As2SSe2 (R-3m, #166) by rev-vdW-DF2 -> E_form -0.2 eV atom⁻¹
SnPtBaGe2 (Fmm2, #42) by PET-OMAD-S (machine-learned potential) -> volume 23 Å3/atom
Sr2AlNbO6 (Fm-3m) by DFT (r2SCAN) -> volume 12 Å3/atom
NiMgO2 (Pmmm, #47) by SevenNet-0 (machine-learned potential) -> volume 10 Å3/atom
Al4PAs3 (P-4m2, #115) by DFT-PBEsol -> elastic stiffness coefficient c13 57.23 GPa, elastic stiffness coefficient c33 111.9 GPa, elastic stiffness coefficient c44 53.18 GPa, Poisson's ratio (Voigt–Reuss–Hill average) 0.271, empirically estimated Vickers hardness 6.202 GPa, longitudinal sound velocity vl (polycrystalline) 6.199 km/s
Hg5SeTe4 (R3m, #160) by DFT-PBEsol (remark: without LO-TO splitting) -> top zone-centre optical mode 158 1/cm
MoSnS3Se (C2/m) by DFT (LDA) -> density of electronic states g(E) within roughly 0.4 eV on either side of the Fermi level 0.504 states/eV per atom
Sn3Ag2Ba (P6/mmm, #191) by MACE-MPA-0 (machine-learned potential) -> elastic stiffness coefficient c44 10.11 GPa, Poisson's ratio (Voigt–Reuss–Hill average) 0.346, longitudinal sound velocity vl (polycrystalline) 2.845 km/s, isotropic aggregate VS 1.380 km/s, Debye temperature from elastic wave velocities 152.3 K
Ca2SrSSe2 (Immm, #71) by vdW-DF3-opt1 -> E_form -2.2 eV atom⁻¹
Cd2BeO3 (Imm2, #44), -0.8% biaxial strain in the (001) plane by MACE-MPA-0+D3(BJ) (machine-learned potential) -> strain energy 0.579 meV per atom, mean in-plane stress (negative in compression) -0.942 GPa
ZnCdMg2S4 (Amm2, #38) by hybrid DFT (HSE06) -> E_form -1.2 eV atom⁻¹
GaBiO3 (Pcca, #54), +1.5% biaxial strain in the (010) plane, other dimensions held by B1WC -> calculated electronic band gap 3.0 eV
stannite Cu2CdGeSe4 (I-42m), -0.8% uniaxial strain along [100] by DFT (r2SCAN) -> frequency of the lowest Γ-point optical mode (negative values denote imaginary frequencies) 46.34 1/cm
SrTiP2O8 (C2/m) by SOGGA -> calculated electronic band gap 2.6 eV; vs observed: SrTiP2O8 (phase not stated): optical gap 3.6 eV (UV absorption edge, UV-Vis absorption)
ZnO (R3m) by hybrid DFT (HSE06) -> calculated electronic band gap 2.4 eV; vs observed: ZnO (hexagonal): band gap 3.3 eV (298 K, direct, approximate)
AlGaCu2O2Se2 (C2, #5) by LDA+U -> density of electronic states g(E) within roughly 0.2 eV on either side of the Fermi level 0.021 states/eV per atom
RuMoVTa (P4mm, #99), +1.5% biaxial strain in the (100) plane by PET-MAD-S 1.6 (machine-learned potential) -> volume 15 Å3/atom
Bi2Cu2LaBa (P-3m1, #164) by DFT (r2SCAN) -> ρ 7.985 g/cm3, average nearest-neighbor distance ⟨dNN⟩ 2.927 angstrom, a-axis length 4.597 angstrom, c-axis length 9.333 angstrom, average nearest-neighbor distance at the 3-coordinate Cu site 2.679 angstrom
WC-type niobium nitride, -1% biaxial strain in the (10-10) plane by DFT-PBEsol (remark: doubtful) -> electron-phonon coupling constant λ 0.105, electronic mean free path ℓ at 300 K 20.70 nm; vs observed: unstrained NbN (Fm-3m): electron–phonon coupling constant 0.906 (by McMillan's formula)
CdSb2S4 (C2/m, #12) by r2SCAN+D3(BJ) -> directionally averaged hole effective mass (harmonic mean) 0.759 m₀, highest zone-center phonon frequency of the computed cell 330.2 1/cm
tetragonal lanthanum niobate, -1.5% uniaxial strain along [001] by SOGGA -> calculated direct band gap 4.212 eV; vs observed: unstrained LaNbO4 (monoclinic fergusonite, C2/c): band gap 4.35 eV (powder, UV-vis diffuse reflectance)
SnSi7C8 (P-4m2, #115) by DFT (r2SCAN) (remark: doubtful) -> average electron effective mass 0.36 m₀
SnHf2S4TeSe (Cm, #8), +2.25% shear strain between [100] and [010] by HSE06+D3(BJ) (remark: doubtful) -> calculated electronic band gap 0.5 eV
ZnIrSr2 (Amm2, #38) by DFT-PBEsol -> bulk elastic modulus 40 GPa
Ba2SrCa3As6 (R32) by hybrid DFT (HSE06) -> calculated electronic band gap 0.5 eV
Zn2SSe (I-42d, #122), -1% biaxial strain in the (110) plane by hybrid DFT (HSE06) (remark: without LO-TO splitting) -> top zone-centre optical mode 314 1/cm
Ag4SrBaGe2Si2 (Amm2, #38), +3% biaxial strain in the (001) plane by DFT-PBEsol -> frequency of the lowest Γ-point optical mode (negative values denote imaginary frequencies) 41.03 1/cm
Al2AgO3Br (Cm, #8), on the lattice of AgAl2O3I by HSE12 -> calculated direct band gap 2.583 eV
MgGa2HfO6 (R3), +1.2% uniaxial strain along [11-20] by hybrid DFT (HSE06) -> calculated direct band gap 5.412 eV
MnCo (P4/mmm, #123) by PBEsol+SOC -> total magnetic moment per atom 0.6 μB/atom
GaIn3Te2SeS (Cm, #8) by rVV10 -> frequency of the lowest Γ-point optical mode (negative values denote imaginary frequencies) 35.95 1/cm
Sr3V2O8 (R-3m), +3% biaxial strain in the (10-10) plane by vdW-DF-cx -> calculated electronic band gap 3.5 eV; vs observed: unstrained Sr3V2O8 (R-3m): band gap 3.45 eV (powder, 295 K, UV-visible diffuse reflectance)